MgCd3S2Se2 (R3m), +3% biaxial strain in the (0001) plane by r2SCAN -> theoretical energy gap 0.72 eV
MgTaCo2 (Fm-3m) by r²SCAN+SOC -> electronic DOS in a window of about ±0.2 eV centered on the Fermi energy 0.357 states/eV per atom, largest local spin magnetic moment μ_spin 0.851 μB, maximum on-site orbital magnetic moment (absolute value) 0.031 μB
orthorhombic Br (Cmce, #64), at 4 GPa by HSE06+D3 -> theoretical energy gap 2.58 eV
AgNCO (Cmcm), at 4 GPa by N12-SX -> theoretical energy gap 2.57 eV; vs experiment: AgNCO (Cmcm) at ambient pressure: optical gap = 4.0 eV (optical)
hexagonal Au2Nb (P6/mmm, #191), +1% biaxial strain in the (0001) plane by WC (remark: doubtful) -> average Fermi velocity 5.535 10⁵ m/s
orthorhombic In5GaAs3Sb3 (Pmm2, #25), +1.2% uniaxial strain along [100] by N12 -> volume 30.5 A^3/atom
CsGeO6Cl (P312) by r2SCAN (remark: doubtful: two programs disagree under PBEsol) -> theoretical lowest direct band-gap energy E_dir 2.583 eV
orthorhombic NiCoFe2Ge8 (Immm, #71), +0.8% biaxial strain in the (010) plane by PBEsol -> electronic DOS in a window of about ±0.4 eV centered on the Fermi energy 0.395 states/eV per atom, spin polarization near the Fermi level 21.25 %, largest local spin magnetic moment μ_spin 0.654 μB, strain energy 2.026 meV per atom, mean in-plane stress (negative in compression) 2.372 GPa
Na2Ge2Se5 (P21/c) by MACE-MPA-0 (machine-learned potential) -> ΔH_f -0.60 eV atom⁻¹
tetragonal PtCo2W (I4/mmm, #139), at 5 GPa by r2SCAN (remark: doubtful) -> electronic DOS in a window of about ±0.4 eV centered on the Fermi energy 0.501 states/eV per atom, largest local spin magnetic moment μ_spin 1.814 μB
MgIr2Ga2 (P4/mbm) by PET-MAD-S 1.6 (machine-learned potential) -> volume 15.0 A^3/atom
orthorhombic Co3V2 (Cmcm, #63) by r2SCAN -> crystal density 8.245 g/cm^3, nearest-neighbor distance averaged over all atoms 2.343 Å, lattice parameter along the a axis 12.82 Å, unit cell dimension b 4.288 Å, c 4.084 Å, mean Co-site bond distance (CN = 12) 2.510 Å
orthorhombic Al7Pt5 (Amm2, #38) by EAM (force field) (remark: without LO-TO splitting) -> top zone-centre optical mode 314 cm⁻¹
orthorhombic NiPdCo2Ru4 (Amm2, #38) by AM05 (remark: doubtful: it includes the strain energy of another functional's geometry) -> ΔH_f 0.19 eV atom⁻¹
cubic InCuIrTi (F-43m, #216), on the lattice of ZrIrCuIn by r2SCAN -> incompressibility 114 GPa
V2SnS4Se2 (P3m1) by HSE06 -> largest local spin magnetic moment μ_spin 1.253 μB
Ta3Mo2CN4 (P3m1) by r²SCAN+SOC -> electronic DOS in a window of about ±0.2 eV centered on the Fermi energy 0.220 states/eV per atom
monoclinic ThK4Se4 (C2/m, #12) by HSE06 -> m_e* 0.47 m0
triclinic C10H14MgN4O8 (P-1, #2) by rVV10 -> theoretical energy gap 3.10 eV
orthorhombic FeLi4N2 (Immm, #71) by PET-OMat-S (machine-learned potential) -> volume 12.2 A^3/atom
cubic MnGe (P2_13, #198), -1.5% uniaxial strain along [001] by PBEsol -> net magnetization 0.91 μB/atom; vs experiment: unstrained MnGe (B20, P213): saturation moment per atom = 0.95 μB (in a saturating field, 5 K, approximate; field-induced technical saturation above about 13 T, helimagnet, magnetization curves)
orthorhombic Ni2Co3CuTa2 (Cmmm, #65) by r2SCAN -> Debye temperature derived from elastic moduli 447.5 K
C4H4N8 (P21/c), at 2 GPa by rVV10 -> m_e* 1.47 m0
cubic Hg3BeS4 (P-43m, #215), at 2 GPa by HSE06 -> lattice parameter along the a axis 5.593 Å, crystal density 7.014 g/cm^3, nearest-neighbor distance averaged over all atoms 2.277 Å, shortest Be–X distance (X in the first shell) 2.121 Å, maximum first-shell Be–neighbour separation r_max 2.121 Å, volume strain ε_V -2.758 %
orthorhombic Rh5Cr (Cmmm, #65) by PBEsol -> volume 13.3 A^3/atom
tetragonal Al2Cu (I4/mmm, #139) by HSE06 (remark: doubtful: differences from other cells or methods may come from unequal k-meshes, smearings or other settings) -> stiffness matrix element C11 140.4 GPa, stiffness matrix element C12 93.14 GPa, stiffness matrix element C13 68.13 GPa, stiffness matrix element C33 156.3 GPa, stiffness matrix element C44 5.07 GPa
perfluoronaphthalene (C10F8), at 1 GPa by HSE06+D3(BJ) -> theoretical lowest direct band-gap energy E_dir 4.031 eV
Cd3Be2Se5 (Imm2) by HSE06 -> theoretical energy gap 2.20 eV
monoclinic C16H6Cl2N4 (P2_1/c, #14) by HSE06+D3(BJ) (remark: doubtful) -> directionally averaged hole effective mass (harmonic mean) 3.900 m0
monoclinic Bi2Ag3 (C2/m, #12) by PBEsol -> ΔH_f 0.10 eV atom⁻¹
monoclinic CuPtBa2 (P2_1/m, #11) by r2SCAN -> ΔH_f -0.48 eV atom⁻¹
hexagonal ZnTe (P6_422, #181), at 8 GPa by TPSSh -> theoretical energy gap 1.40 eV; vs experiment: ZnTe (F-43m) at ambient pressure: band gap = 2.26 eV (298 K)